wurtzite CdO, +4.5% biaxial strain in the (10-10) plane / r2SCAN (remark: doubtful: the gap is so narrow that the bands may be crossed or inverted) / computed E$_{gap}$ 0.09 eV [measured: unstrained CdO (phase not stated): band gap = 0.84 eV (indirect)]
TaNO (C2/m, No. 12) / r2SCAN+D3(BJ)-ATM / atomic volume 13.4 Å3/atom [measured: volume = 13.51 Å³/atom (diffraction)]
SiCN$_{2}$ (Pmn2$_{1}$, No. 31), +3% biaxial strain in the (001) plane / MACE-MPA-0 (machine-learned potential) / E$_{strained}$ − E$_{unstrained}$ 20.83 meV per atom / mean biaxial stress (tension positive) 11.62 GPa
inverse Heusler Fe$_{2}$CoGa / r2SCAN (remark: without LO-TO splitting) / maximum zone-center phonon frequency (no LO-TO splitting) 280 cm-1